## HgVCl3 [Cmcm]
r²SCAN+U+rVV10 results
formation energy: -1.08 eV per atom

## TlY2CoO5 [Immm]
r2SCAN results
formation energy: -2.54 eV per atom

## Zr6RuAs2 [P-62m]
r2SCAN results
formation energy: -0.82 eV per atom

## LaSiP3 [P1]
r2SCAN results
formation energy: -0.82 eV per atom

## Ra2P2PoS5 [P-1]
r²SCAN+D4 results
formation energy: -1.22 eV per atom

## TaVGe [P4/nmm]
r2SCAN results
formation energy: -0.43 eV per atom

## Ba3P2Se8 [C2]
r2SCAN results
formation energy: -1.29 eV per atom

## HgAlCrF5 [C2/c]
r²SCAN+U results
formation energy: -2.90 eV per atom

## FeAsO4 [I41md]
r2SCAN results
formation energy: -1.40 eV per atom
expt.: FeAsO4 (P21/c): formation enthalpy = -899 kJ/mol (298.15 K, calorimetry)

## RbBi2F7 [Pmmn]
r²SCAN+rVV10 results
formation energy: -2.73 eV per atom

## MgSn2F6 [P2_1/c]
r2SCAN results
formation energy: -2.86 eV per atom

## Sr2CoIrO6 [C2/m]
r²SCAN+U results
formation energy: -2.00 eV per atom

## ZrCo2CuB2 [Cmmm]
r2SCAN results
formation energy: -0.29 eV per atom

## LiScSn [F-43m]
PBE results
formation energy: -0.35 eV per atom

## YRuCdH6 [R3m]
r2SCAN results
formation energy: -0.32 eV per atom

## LiTlS [P213]
r2SCAN results
formation energy: -0.89 eV per atom

## LiOCN [R3m]
HSE06 results
formation energy: -0.99 eV per atom

## Y2PBr2 [P-3m1]
r²SCAN+rVV10 results
formation energy: -2.03 eV per atom

## KMn2O4 [P2_1/m]
r²SCAN+U results
formation energy: -2.01 eV per atom

## SrCuSi [P6_3/mmc]
r2SCAN results
formation energy: -0.38 eV per atom

## CaCrSb [P4/nmm]
r2SCAN results
formation energy: -0.70 eV per atom

## Li6Mn3Sn5O16 [P2/m]
r²SCAN+U results
formation energy: -2.00 eV per atom

## Cu4Mn5F18 [C2]
r2SCAN results
formation energy: -2.40 eV per atom

## RbRuBrF5 [P-1]
r²SCAN+rVV10 results
formation energy: -2.10 eV per atom

## GdU2SbO4 [P4/mmm]
r2SCAN results
formation energy: -3.06 eV per atom

## ThPt5Ge [R-3m]
r2SCAN results
formation energy: -0.81 eV per atom

## TiBe12 [I4/mmm]
r²SCAN+rVV10 results
formation energy: -0.16 eV per atom

## Ni3Bi2S2 [C2/c]
r2SCAN results
formation energy: -0.27 eV per atom

## Cs3K2NaSb2 [Pmn2_1]
PBE results
formation energy: -0.40 eV per atom

## Y2Co15Al2 [R-3m]
r2SCAN results
formation energy: -0.13 eV per atom

## K4CaU3O12 [Im-3m]
PBE results
formation energy: -2.84 eV per atom

## Cs2SnI3Br3 [Fmm2]
r²SCAN+rVV10 results
formation energy: -1.26 eV per atom